Simulation summary

| formula | space group | case | measured | theory | remark | result |
|---|---|---|---|---|---|---|
| Hf$_{2}$Ta$_{3}$V$_{2}$C$_{7}$ | R3m, #160 | +2.4% (0001) biaxial strain, out-of-plane dimension fixed | - | DFT (PBE) | - | density of states within about 0.4 eV of the Fermi level 0.354 states/eV per atom |
| RuFe$_{2}$Ni | P4/mmm, #123 | P = 5 GPa | - | DFT (PBE) | - | magnetic moment 1.4 μB/atom |
| Ge$_{2}$Y$_{2}$Te$_{5}$ | P-3m1, #164 | biaxial ε$_{∥}$ = +1.5%, (0001) plane | - | DFT (LDA) | - | calculated band gap 0.7 eV |
| Bi$_{2}$RuFeO$_{6}$ | R3, #146 | biaxial ε$_{∥}$ = +1%, (0001) plane | - | DFT (PBE) | doubtful: the average over energy may be far from the value at the Fermi level itself, and can even change the other way | density of states within about 0.2 eV of the Fermi level 0.626 states/eV per atom |
| CuPt-ordered In$_{0.5}$Ga$_{0.5}$Sb | R3m, #160 | biaxial ε$_{∥}$ = -1.6%, (0001) plane | - | DFT (PBE) | without LO-TO splitting | highest zone-center phonon 203 cm-1 |
| BaSrZrGeO$_{6}$ | F-43m, #216 | - | - | rigid-ion Morse (force field) | without LO-TO splitting | highest zone-center phonon 909 cm-1 |
| YAlTaNbO8 | P2 | +1% uniaxial strain along [010] | - | DFT (PBE) | - | hole mass (harmonic mean over directions) 1.855 m_e; energy relative to the unstrained cell 0.418 meV/atom; uniaxial stress, positive in tension 1.329 GPa |
| Cu | Fm-3m | - | transverse speed of sound = 2.325 km/s (polycrystal, 295 K), Debye temperature = 343 K (low-temperature value) | DFT (PBEsol) | - | transverse speed of sound in a polycrystal 2.511 km/s; elastic Debye temperature 373.5 K |
| WVO$_{4}$ | Pnc2, #30 | - | - | DFT (LDA) | - | calculated band gap 0.0 eV |
| AgNiZn | P-62m, #189 | - | - | DFT (PBEsol) | - | volume 14 Å³/atom |
| CdSn$_{3}$Zn$_{2}$O$_{6}$ | P4mm, #99 | - | - | PBE+D3(BJ) | - | calculated smallest direct gap 0.747 eV |
| ordered Mg$_{0.5}$Cd$_{0.5}$S | R-3m, #166 | P = 4 GPa | - | PBE+D3(BJ) | - | calculated band gap 1.5 eV |
| ThCr2Si2-type BaRu2As2 | I4/mmm | - | - | PET-OMAD-S (machine-learned potential) | without LO-TO splitting | highest zone-center phonon 277 cm-1 |
| PbZnSeTe | Fmmm, #69 | - | - | DFT (PBEsol) | - | calculated band gap 0.0 eV |
| Sr$_{2}$Fe$_{2}$O$_{5}$ | P4/mmm, #123 | FM state | - | hybrid DFT (HSE06) | - | magnetic moment 0.9 μB/atom |
| spinel Co3Se4 | Fd-3m | - | - | DFT (PBE) | - | density of states within about 0.4 eV of the Fermi level 0.698 states/eV per atom |